Calculated properties

Calculations on S substituting for N (site 3 of 4) in alpha-Si3N4 (P31c) (1 in 16) with PBE+D3(BJ) yield a calculated max. energy gap near EF of 2.346 eV and a calculated gap between the highest occupied and lowest unoccupied levels of 0.562 eV. In the lab, undoped Si3N4 (P31c) shows an optical gap of 5.6 eV (powder, diffuse reflectance edge).
With HSE06 hybrid DFT, we obtain for Sb2SeTe2 (Pm) a calculated band gap of 0.6 eV. Experiment gives Sb2SeTe2 (alloy, R-3m) a band gap of 0.24 eV (300 K, infrared transmission).